First-principles data

Crystal, Symmetry, Case, Method, Result, observed
calcium zinc nitride Ca₂ZnN₂, I4/mmm, -, DFT (PBEsol), lattice constant a 3.543 Å; lattice constant c 12.44 Å; density 3.692 g/cm³; mean distance to the nearest neighbour 2.041 Å, "a = 3.583, c = 12.658 Å (diffraction)"
LiAlGe, F-43m, -, DFT (PBEsol), lattice constant a 5.956 Å; density 3.350 g/cm³; mean distance to the nearest neighbour 2.579 Å, a = 5.977 Å (MgAgAs type)
TiNi2Sn, Fm-3m, at 8 GPa, DFT (PBEsol), lattice constant a 5.955 Å; density 8.932 g/cm³; mean distance to the nearest neighbour 2.579 Å; shortest distance from Sn to its first shell of neighbours 2.579 Å; longest distance from Sn to its first shell of neighbours 2.579 Å; change in volume -4.085 %, "TiNi2Sn (AlCu2Mn type, Fm-3m) at ambient pressure: density 8.35 g/cm³ (powder, X-ray density); TiNi2Sn (Fm-3m) at ambient pressure: a = 6.089 Å (diffraction)"
zinc-blende BeS, F-43m, +3% uniaxial strain along [111], DFT (PBEsol), lattice constant a 4.871 Å; density 2.363 g/cm³; mean distance to the nearest neighbour 2.099 Å; shortest distance from S to its first shell of neighbours 2.099 Å; longest distance from S to its first shell of neighbours 2.138 Å; mean transverse strain -0.461 %, "unstrained BeS (cubic, F-43m): density 2.36 g/cm³ (298 K); unstrained BeS (sphalerite, F-43m): a = 4.865 Å (298 K)"
YCu, R-3m, -, DFT (PBEsol), lattice constant a 4.844 Å; lattice constant c 5.930 Å; density 6.304 g/cm³; mean distance to the nearest neighbour 2.965 Å; mean distance from Cu to its 8 nearest neighbours 2.966 Å, -
nickeline (nickel monoarsenide), P6₃/mmc, under 15 GPa, DFT (PBEsol), lattice constant a 3.502 Å; lattice constant c 4.814 Å; density 8.677 g/cm³; mean distance to the nearest neighbour 2.353 Å; shortest distance from As to its first shell of neighbours 2.353 Å; longest distance from As to its first shell of neighbours 2.353 Å, "NiAs (niccolite, P63/mmc) at ambient pressure: a = 3.618, c = 5.034 Å (298 K, X-ray diffraction), density 7.8 g/cm³"
alpha-elemental boron, R3̄m, under 2.5 GPa, DFT (PBEsol), lattice constant a 4.854 Å; lattice constant c 12.45 Å; density 2.544 g/cm³; mean distance to the nearest neighbour 1.715 Å; shortest distance from B to its first shell of neighbours 1.660 Å; longest distance from B to its first shell of neighbours 1.975 Å, "B (alpha, rhombohedral, R-3m) at ambient pressure: a = 4.917, c = 12.593 Å (single crystal, 300 K, hexagonal setting, single-crystal X-ray diffraction); B (β-rhombohedral, R-3m) at ambient pressure: density 2340 kg/m³"
Si2CSn, Fmm2, -1% uniaxial strain along [001], DFT (r2SCAN), lattice constant a 3.683 Å; lattice constant b 8.979 Å; lattice constant c 8.979 Å; density 4.181 g/cm³; mean distance to the nearest neighbour 1.991 Å; shortest distance from C to its first shell of neighbours 1.916 Å, -
hcp elemental magnesium, -, (0001)-plane biaxial strain: -3%, DFT (PBEsol), lattice constant a 3.086 Å; lattice constant c 5.309 Å; density 1.843 g/cm³; mean distance to the nearest neighbour 3.086 Å; shortest distance from Mg to its first shell of neighbours 3.086 Å; longest distance from Mg to its first shell of neighbours 3.197 Å, "unstrained Mg (P63/mmc): density 1.738 g/cm³ (near STP); unstrained Mg (hcp, P63/mmc): a = 3.209, c = 5.211 Å (298 K)"
AlBP2, P-4m2, -, DFT (PBEsol), lattice constant a 3.468 Å; lattice constant c 5.214 Å; density 2.641 g/cm³; mean distance to the nearest neighbour 2.109 Å; shortest distance from Al to its first shell of neighbours 2.312 Å; longest distance from Al to its first shell of neighbours 2.312 Å, -
LuNi2 Laves phase, Fd-3m, -, DFT (PBEsol), lattice constant a 6.965 Å; density 11.50 g/cm³; mean distance to the nearest neighbour 2.604 Å, a = 7.085 Å (C15 Cu2Mg type)
gallium aluminum nitride GaAl₂N₃, P3m1, (0001)-plane biaxial strain: -1%, DFT (PBEsol), lattice constant a 3.094 Å; lattice constant c 7.686 Å; density 4.318 g/cm³; mean distance to the nearest neighbour 1.894 Å; shortest distance from Al to its first shell of neighbours 1.885 Å; longest distance from Al to its first shell of neighbours 1.896 Å, -